| Compound | Space group | Case | Method | Remark | Result | measured |
|---|---|---|---|---|---|---|
| ordered Ga0.5Al0.5As | P3m1 | at 0.5 gigapascals | GFN1-xTB (tight binding) | - | volume 22.6 Å³/atom | - |
| ZnTe | - | under uniaxial strain of +1.5% in the [110] direction | PBE+D3(BJ) | - | volume 28.3 Å³/atom | unstrained ZnTe (F-43m): volume = 28.22 Å³/atom (diffraction) |
| PtPdGeSi | P2_1/m | (100) in-plane biaxial strain of +0.5% | r²SCAN | - | volume 15.8 Å³/atom | - |
| LiAlSn2P4 | I-4 | at 1.5 gigapascals | PBE+D3(BJ) | - | volume 22.0 Å³/atom | - |
| InSc2AlS6 | R3 | - | DFT-LDA | - | calculated band gap 1.21 eV | - |
| K4CdP2 | R-3m | in the K4ZnP2 lattice | HSE06@PBE | - | calculated band gap 1.53 eV | - |
| AuGaTe2 | P3m1 | (0001) in-plane biaxial strain of -1% | DFT-LDA | doubtful | mean Fermi velocity 3.713 10⁵ m/s | - |
| ZrNb2N3 | Immm | (100) in-plane biaxial strain of -1.2% | LDA (VWN) | - | density of states within about 0.2 eV of the Fermi level 0.390 states/eV per atom | - |
| Sn2Si4C5Ge | P3m1 | (10-10) in-plane biaxial strain of +2.4% | SevenNet-0 (machine-learned potential) | - | energy relative to the unstrained cell 12.63 meV/atom; mean in-plane stress, positive in tension 5.944 GPa | - |
| T-La2CuO4 | I4/mmm | - | r²SCAN | - | formation energy -2.89 eV/atom | - |
| CSi7 | I-42m | - | GGA-PBEsol | - | bulk modulus 114 GPa | - |
| α-GaHO2 | Pnma | - | MACE-MPA-0 (machine-learned potential) | - | formation energy -1.73 eV/atom | formation enthalpy = -705.1 kJ/mol (powder, from solubility measurements and heat-capacity entropy) |
| purple plague (AuAl2) | Fm-3m | - | revPBE | - | density of states within about 0.2 eV of the Fermi level 0.303 states/eV per atom; mean Fermi velocity 10.89 10⁵ m/s | - |
| FePt3 | P4/mmm | at 3 gigapascals | GGA-PBEsol | - | lattice constant a 3.851 Å; lattice constant c 3.808 Å; density 18.85 g/cm³; mean distance to the nearest neighbour 2.708 Å; shortest distance from Fe to its first shell of neighbours 2.708 Å; longest distance from Fe to its first shell of neighbours 2.723 Å | FePt3 (isoferroplatinum, Pm-3m) at ambient pressure: density = 18.41 g/cm³ (calculated from X-ray cell) |
| FeCoPtNi | Pmmm | - | optB88-vdW | doubtful | mean Fermi velocity 3.491 10⁵ m/s | - |
| MnP | P6_3/mmc | - | optB88-vdW | not the ground state | density of states within about 0.2 eV of the Fermi level 0.873 states/eV per atom; mean Fermi velocity 3.159 10⁵ m/s; spin polarisation near the Fermi level -22.94 %; largest spin moment on one atom 1.906 μB | MnP (Pnma): ordered moment = 1.3 μB (for Mn) |
| Zr3TiPt4Si4 | Pm | - | PET-MAD-S 1.6 (machine-learned potential) | - | lowest optical phonon at the zone centre (negative if imaginary) 72.64 cm⁻¹ | - |
| GaAlB2N4 | Amm2 | +2% uniaxial strain along [100] | GGA-PBEsol | - | hole mass (harmonic mean over directions) 0.650 m_e; energy relative to the unstrained cell 4.545 meV/atom; uniaxial stress, positive in tension 9.017 GPa | - |
| MgZnSn2O6 | R3 | (0001) in-plane biaxial strain of +0.75% | GGA-PBEsol | - | calculated smallest direct gap 2.012 eV | - |
| ordered GaP0.75As0.25 | Cm | under uniaxial strain of -1.5% in the [010] direction | GGA-PBE | - | volume 21.3 Å³/atom | - |
| AuSb3 | P4/mmm | - | GGA-PBEsol | - | density 8.884 g/cm³; mean distance to the nearest neighbour 2.768 Å; lattice constant a 2.998 Å; lattice constant c 11.69 Å; mean distance from the Sb site to its first shell of neighbours 2.960 Å | - |
| 3C-SiC | - | - | revPBE | - | bulk modulus 211 GPa | bulk modulus = 224 GPa (β (cubic)) |
| MgCdAlGa3Se8 | R3m | - | MACE-MPA-0 (machine-learned potential) | - | lowest optical phonon at the zone centre (negative if imaginary) 43.22 cm⁻¹ | - |
| W4GeSi7 | Amm2 | at 4 GPa | SCAN | - | density of states within about 0.4 eV of the Fermi level 0.097 states/eV per atom | - |
| Gd3Ag2P4 | Pnnm | - | PBE+U | - | net magnetic moment 2.35 μB/atom | - |
| ordered GeS0.8Se1.2 | P-3m1 | (0001) in-plane biaxial strain of +3.6%, no out-of-plane cell relaxation | rev-vdW-DF2 | - | calculated band gap 0.00 eV | - |
| MnFeCo2Ni4 | Pmm2 | (010) in-plane biaxial strain of -0.5% | PET-OMat-S (machine-learned potential) | - | volume 11.1 Å³/atom | - |
| TiCoSi | P-62m | under uniaxial strain of -1% in the [1-100] direction | PET-OMat-S (machine-learned potential) | - | energy relative to the unstrained cell 0.958 meV/atom; uniaxial stress, positive in tension -2.268 GPa | - |
| InSb | - | under uniaxial strain of +1% in the [001] direction | GGA-PBE | - | energy relative to the unstrained cell 0.372 meV/atom; uniaxial stress, positive in tension 0.346 GPa | - |
| cubic GeSe | - | - | GGA-PBE | - | shear modulus (Hill average) 43.86 GPa; Young's modulus (Hill average) 104.8 GPa; elastic constant C11 157.3 GPa; elastic constant C12 7.31 GPa; elastic constant C44 30.16 GPa | - |
| HfO2 | Pca2_1 | under uniaxial strain of -1% in the [100] direction | HSE06@PBE | - | calculated band gap 6.21 eV | unstrained HfO2 (monoclinic, P21/c): band gap = 5.7 eV |
| CdZnSSe | Pmm2 | (010) in-plane biaxial strain of +2% | r²SCAN | - | calculated smallest direct gap 1.313 eV | Cd0.5Zn0.5S0.5Se0.5 (wurtzite, P63mc): band gap = 2.45 eV (film, 300 K, optical transmission) |